Simulation summary

NiPdZn2As2 (P-4m2) / DFT-PBEsol / volume: 15.8 Å³/atom
LiBa<sub>2</sub>AgP<sub>2</sub> (P-6m2) / PBE0-1/3 / calculated band gap: 2.24 eV
In<sub>4</sub>SbPBi<sub>2</sub> (I-4) / BLYP (remark: without LO-TO splitting) / highest zone-center phonon: 246 cm-1
RuIr<sub>7</sub> (Fm-3m) / DFT-r2SCAN / density: 21.27 g/cm³ / mean distance to the nearest neighbour: 2.713 Å / lattice constant a: 7.673 Å / mean distance from the Ru site to its 12 nearest neighbours: 2.713 Å
Li<sub>2</sub>MgTiSe<sub>4</sub> (P2/m), same cell size and shape as Li<sub>2</sub>MgZrSe<sub>4</sub> / SCAN0 / calculated smallest direct gap: 1.851 eV
VMnIn (I4mm) / MACE-MPA-0 (machine-learned potential) / elastic constant C44: 63.79 GPa / Poisson's ratio (Hill average): 0.288 / longitudinal speed of sound in a polycrystal: 4.685 km/s / transverse speed of sound in a polycrystal: 2.556 km/s / elastic Debye temperature: 342.4 K
S (Cmme), at p = 1.5 GPa / r²SCAN+D3(BJ) / volume: 22.3 Å³/atom [measured: S (Fddd) at ambient pressure: volume 25.78 Å³/atom (diffraction)]
Fe3CoMn2 (P4/mmm), at 10 GPa / DFT-PBEsol (remark: doubtful) / calculated band gap: 0.00 eV
stannite Cu<sub>2</sub>HgGeS<sub>4</sub>, under uniaxial strain of -1.5% in the [110] direction / DFT-HSE06 / calculated smallest direct gap: 1.232 eV / energy relative to the unstrained cell: 1.271 meV/atom / uniaxial stress, positive in tension: -1.343 GPa [measured: unstrained Cu2HgGeS4 (high-temperature orthorhombic, Pmn21): band gap 1.6 eV]
PtPbAsO<sub>6</sub> (P312) / BLYP / formation energy: -0.97 eV/atom
AgInP2Se5S (P1) / r²SCAN+D3(BJ) / electron effective mass: 0.24 m_e
MgHgSe<sub>2</sub> (Pmn2<sub>1</sub>) / DFT-HSE06 (remark: without LO-TO splitting) / highest zone-center phonon: 261 cm-1
MgRh<sub>2</sub> (Fd-3m) / DFT-HSE06 / formation energy: -0.32 eV/atom
Ca<sub>2</sub>MgN<sub>2</sub> (C2/m) / DFT-HSE06 (remark: without LO-TO splitting) / highest zone-center phonon: 576 cm-1
SrZnSO<sub>5</sub> (C2/c) / EV93 / calculated smallest direct gap: 1.929 eV
SrCu2O2 (I41/amd) / DFT-HSE06 / calculated band gap: 3.21 eV [measured: band gap 3.3 eV (tetragonal, direct)]
TiIrCu (I4mm) / MACE-MPA-0 (machine-learned potential) / lowest optical phonon at the zone centre (negative if imaginary): 129.7 cm⁻¹
MgCu<sub>2</sub>GeSe<sub>3</sub>Te (Cm) / DFT-HSE06 / calculated band gap: 1.12 eV
BiSc3S2Te4 (R3m) / r²SCAN+D3(BJ) / formation energy: -1.26 eV/atom
Hf<sub>3</sub>TeS<sub>2</sub>H<sub>3</sub>Br<sub>3</sub> (Cm) / HSE06+D3 / energy of mixing from HfSHBr and HfTeHBr in the R3m structure: 0.896 meV/atom
HfZrSn2Se8 (I-4m2) / DFT-PBEsol / calculated band gap: 0.00 eV
Mg<sub>3</sub>Hf<sub>2</sub>TiIr<sub>3</sub>Al<sub>3</sub> (Imm2), (001) biaxial strain, ε = -0.75% / DFT-PBEsol / calculated smallest direct gap: 1.286 eV
Bi2In2S5O (P1), -1.5% biaxial strain in the (010) plane / DFT-r2SCAN / longest distance from O to its first shell of neighbours: 2.307 Å / strain normal to the (010) plane: 1.906 %
SrCaW2O8 (I-4) / SCAN+rVV10 / formation energy: -2.91 eV/atom